DFT results

Within r²SCAN+rVV10, CaLa2Te4 (I-42d) is found to have an average volume per atom of 32.1 Å³ per atom.
Sc4N3 (C2/m) was studied in phonons alone in PBEsol, at 300 K, where its electron MFP at 300 K equals 11.4 nm.
Within r²SCAN, KUS2 (R-3m) is found to have an average volume per atom of 27.2 Å³ per atom.
BeGeN2 (Pna21) was studied in r²SCAN, where its elastic shear modulus equals 157 GPa and its Young's modulus (Y) equals 377 GPa.
NiAs-type MgSe (P63/mmc) was studied in r²SCAN, where its magnetic moment per atom equals 0.00 μB/atom.
Mg2AlTi9N12 (P-3m1) was studied in r²SCAN, where its crystal density equals 4.96 g/cm3, its formation energy ΔEcp relative to the most competing phases equals 36 meV atom⁻¹, its cohesive energy equals 6.21 eV per atom and its N(EF) equals 0.30 per eV per atom.
Lu3GaSe2 (I4/mmm) was studied in r²SCAN, where its resistivity ρ at 300 K equals 32.9 μΩ·cm.
NiPtO2 (Pmna) was studied in r²SCAN+U, where its calculated direct band gap equals 1.04 eV.
Within r²SCAN, a W7N(100) slab (Amm2) is found to have a work function of 5.71 eV.
Within r²SCAN, Sc3HfN4 (Cmmm) is found to have an incompressibility of 230 GPa.
SrPtH4 (C2/c) was studied in r²SCAN, where its r2SCAN-calculated ε_inf equals 4.94.
Li3Ti2O5 (C2/m) was studied in r²SCAN+U, where its crystal density equals 3.73 g/cm3 and its formation energy ΔEcp relative to the most competing phases equals 21 meV atom⁻¹.
Within r²SCAN, for the best-conducting or the mean polarisation, Ti4TaN4 (I4/m) (remark: above a zero of ε1 at 4.14 eV that is too damped to count) is found to have a lowest plasmon energy (best-conducting or mean polarization) of 15.91 eV.
The (010) surface of LiNiPO4 (Pnma) was studied in r²SCAN+U, where its E_vac − E_VBM equals 6.28 eV.
In3TaO6 (P312) was studied in r²SCAN, where its crystal density equals 5.98 g/cm3, its formation energy ΔEcp relative to the most competing phases equals 100 meV atom⁻¹ and its cohesive energy equals 5.32 eV per atom.
Within HSE06 with spin-orbit coupling, ZnAlAsTe (Pmn21) is found to have a HSE06+SOC band gap of 2.03 eV, a spin-orbit split-off energy ΔSO (HSE06) of 0.665 eV, a HSE06 spin splitting at the valence band maximum of 0.000 meV, a coefficient of the k-linear term in the valence-band-edge spin splitting calculated with HSE06 of 0.16 eV Å, a proportion of Rashba-type spin texture at the VB edge calculated with HSE06 of 51 % and a HSE06 VB-edge uniaxial spin fraction of 100 %.
Within r²SCAN0, CsAlO2 (Fd-3m) is found to have an ε∞ of 2.92, a frequency of the lowest-lying optic mode at the zone centre of 76 cm^-1 and a highest phonon frequency at Γ with the non-analytical term correction of 947 cm^-1.
LaCu2P2 (I4/mmm) was studied in r²SCAN, where its logarithmic average phonon frequency ω_log in r2SCAN equals 13.7 meV, its London penetration depth λL in the clean limit equals 56 nm, its clean-limit coherence length (r2SCAN) equals 723 nm and its λ⟨ω²⟩ (r2SCAN) equals 185 meV².
When Lu2SiO5 (C2/c) is measured, the optical gap is 6.6 eV (8 K). Lu2SiO5 (P21/c) was studied in HSE06, where its calculated energy band gap equals 6.35 eV.
Within r²SCAN, PdCuBe4 (F-43m) is found to have an elastic shear modulus of 107 GPa and a Young's modulus (Y) of 262 GPa.
Within Boltzmann equation in PET-MAD, on a structure that the potential relaxed and DFT didn't, MgGa3GeN5 (C2221) (temperature: 300) is found to have a MLIP-BTE ratio of four-phonon to total scattering for heat-conducting modes at T = 300 K of 2.7 %, a phonon mean free path at 50% cumulative lattice thermal conductivity at 300 K (BTE, machine-learning potential) of 299.9 nm, a phonon thermal conductivity along a at 300 K from the BTE with MLIP force constants of 75.31 W/(m·K), a MLIP-BTE κl ∥ b at 300 K of 92.97 W/(m·K) and a lattice contribution to the c-axis thermal conductivity at 300 K from Boltzmann transport theory with a machine learning potential (MLP) of 95.09 W/(m·K).
Within r²SCAN+U, Cu6SnTa6SiO22 (R-3) is found to have an incompressibility of 221 GPa.
The (10-13) surface of ThCoSi (P63/mmc) was studied in r²SCAN, where its work function equals 3.17 eV.
Y4P2S (R-3m) was studied in r²SCAN, where its magnetic moment per atom equals 0.00 μB/atom.